Calculated properties

- tetragonal Na$_2$HgSiS$_4$ (space group I$\bar{4}$2m, tetragonal): hybrid DFT (HSE06) calculated band gap 2.31 eV
- YCuOS (space group P4/nmm): PET-OMat-S (machine-learned potential) elastic constant C44 26.71 GPa, Poisson's ratio (Hill average) 0.314, longitudinal speed of sound in a polycrystal 5.144 km/s, transverse speed of sound in a polycrystal 2.678 km/s, elastic Debye temperature 359.7 K
- tetragonal TaPd$_2$Ni (space group P4/mmm, tetragonal), -3.6% biaxial strain in the (001) plane, other dimensions held: HSE03 calculated band gap 0.00 eV
- Ca2Rh2Hg (space group Immm), on the lattice of Ca2Rh2Zn: hybrid DFT (HSE06) density of states within about 0.2 eV of the Fermi level 0.338 states/eV per atom
- LiCuGa2Se4 (space group I-4): PET-MAD-S 1.6 (machine-learned potential) lowest optical phonon at the zone centre (negative if imaginary) 64.13 cm⁻¹
- tetragonal VCr$_7$ (space group I4/mmm, tetragonal): PET-OMat-S (machine-learned potential) volume 11.7 Å³ per atom
- monoclinic Ca$_2$YSe$_3$ (space group C2/m, monoclinic): r2SCAN+SOC density of states within about 0.4 eV of the Fermi level 0.248 states/eV per atom
- orthorhombic BaLa$_2$O$_4$ (space group Cmcm, orthorhombic): MACE-MPA-0 (machine-learned potential) (remark: without LO-TO splitting) highest zone-center phonon frequency 520 cm⁻¹
- tetragonal Ca$_2$LaGaN (space group P4/mmm, tetragonal): rev-vdW-DF2 volume 24.0 Å³ per atom
- KLaO2 (space group R-3m): hybrid DFT (HSE06) calculated smallest direct gap 5.267 eV
- AgCu (space group P63/mmc): DFT-LDA lowest optical phonon at the zone centre (negative if imaginary) 96.82 cm⁻¹
- rhombohedral ordered MgSe$_{0.5}$Te$_{0.5}$ (space group R$\bar{3}$m, rhombohedral), +1% uniaxial strain along [1-100]: hybrid DFT (HSE06) lowest optical phonon at the zone centre (negative if imaginary) 70.63 cm⁻¹
- trigonal CsPbIrH$_6$ (space group P3m1, trigonal): optB88-vdW formation energy -0.27 eV per atom
- tetragonal YScO$_2$S (space group P4mm, tetragonal): WC calculated band gap 3.07 eV
- tetragonal Ni$_3$ZnAl$_2$ (space group P4/mmm, tetragonal): DFT (r2SCAN) lattice constant a 2.856 Å, lattice constant c 8.592 Å, density 7.000 g/cm³, mean distance to the nearest neighbour 2.464 Å
- VTa4NbC6 (space group P-3m1): hybrid DFT (HSE06) calculated band gap 0.00 eV
- Sc3Al2N5 (space group R-3m), +3% biaxial strain in the (0001) plane: CHGNet 0.3.0+D3(BJ) (machine-learned potential) lowest optical phonon at the zone centre (negative if imaginary) 93.94 cm⁻¹
- monoclinic MoAs$_2$ (space group C2/m, monoclinic), +1.6% biaxial strain in the (001) plane: hybrid DFT (HSE06) volume 16.9 Å³ per atom [experiment: unstrained MoAs2 (C2): volume = 16.77 Å³/atom (diffraction)]
- hexagonal F (space group P6$_3$/m, hexagonal): r2SCAN+D3(BJ) (remark: doubtful: two programs disagree under rVV10) volume 16.2 Å³ per atom
- tetragonal TiMnSb (space group P4/nmm, tetragonal): DFT (r2SCAN) density of states within about 0.2 eV of the Fermi level 0.451 states/eV per atom
- trigonal SrLaAg$_2$Ga$_2$ (space group P$\bar{3}$m1, trigonal), +2.4% uniaxial strain along [11-20]: DFT-LDA volume 23.2 Å³ per atom
- monoclinic ordered LaAlSe$_{1.5}$S$_{0.5}$ (space group Cm, monoclinic): hybrid DFT (HSE06) mean distance from Se to its nearest neighbour 2.491 Å, mean distance from S to its nearest neighbour 2.416 Å
- tetragonal Ca$_2$RhLiN (space group P4/mmm, tetragonal): PET-OMat-S (machine-learned potential) formation energy -0.47 eV per atom
- tetragonal Pd$_2$Ag$_2$Al (space group I4/mmm, tetragonal): DFT (r2SCAN) formation energy -0.50 eV per atom